compound	symmetry	case	method	result	lab value
strontium platinum silicide SrPt3Si2	P63/mmc, no. 194	-	r²SCAN+SOC	density of states within about 0.4 eV of the Fermi level 0.356 states/eV per atom	-
WMo9Ge4Si2	P1, no. 1	v(Mo)^× defect (site 5 of 8), 32-atom host supercell	PBEsol	density of states within about 0.4 eV of the Fermi level 0.606 states/eV per atom	-
Ag2HgGeS2Se2	C2, no. 5	Au(Hg) defect, 1/4 substitution	r2SCAN	lattice constant a 13.04 Å; lattice constant b 5.762 Å; lattice constant c 5.784 Å; mean distance from the doped site to its 4 nearest neighbours 2.545 Å; change in volume per atom -0.822 %	-
post-perovskite CaIrO3	-	Se(O) defect (4-fold site), 1/18 substitution	HSE06	substitution energy 4.43 eV	-
W-Mo-Al compound WMo14Al	P4/mmm, no. 123	v(Mo)^× defect (site 2 of 5), pure-element reservoirs, 32-atom supercell	PET-OMat-S (machine-learned potential)	defect formation energy 3.09 eV	-
Y-Rh-Au compound Y5RhAu4	P4/mmm, no. 123	-	LDA	density of states within about 0.2 eV of the Fermi level 0.642 states/eV per atom	-
PbSnSe2	P2/m	-	PBEsol	theoretical gap between filled and empty levels 0.000 eV	-
GeO2	Ima2, no. 46	-	HSE06	theoretical widest gap near the Fermi level 5.649 eV; theoretical gap between filled and empty levels 5.649 eV	GeO2 (rutile, P42/mnm): band gap 4.68 eV (10 K, optical absorption)